First-principles data

CsCdF2I [Pmmm] / PET-MAD-S 1.6 (machine-learned potential) / bulk modulus B0: 36 GPa
FeCoPd [P3m1] / MACE-MPA-0 (machine-learned potential) / formation enthalpy: 0.1 eV/atom
Ba2CaB2O6 [C2/m], -2% biaxial strain in the (001) plane / PET-OMAD-S (machine-learned potential) / mean atomic volume: 13 Å³ per atom [measured: unstrained Ba2CaB2O6 (C2/m): volume = 13.76 Å³/atom (diffraction)]
YZrFe4 [F-43m] / PET-OMat-S (machine-learned potential) / formation enthalpy: -0.2 eV/atom
YAlN2 [P4/mmm] / PBEsol (remark: without LO-TO splitting) / highest Γ-point phonon frequency: 609 1/cm
fluorite-type SiO2 [Fm-3m] / LDA / mean atomic volume: 8 Å³ per atom [measured: SiO2 (P3221): volume = 12.56 Å³/atom (diffraction)]
CuC5N3H4S [P21], at 4 GPa / HSE06 / computed smallest direct gap: 2.389 eV
Ca2Mn2N [P4/mmm] / PET-OMat-S (machine-learned potential) / G_Hill: 27.24 GPa / Young's modulus (Voigt–Reuss–Hill average): 67.44 GPa / frequency of the highest optical mode at Γ in the computed cell: 594.1 1/cm / Poisson's ratio (Hill): 0.238 / longitudinal wave velocity of the polycrystalline aggregate: 4.749 km/s / transverse sound velocity vt of the polycrystalline aggregate: 2.785 km/s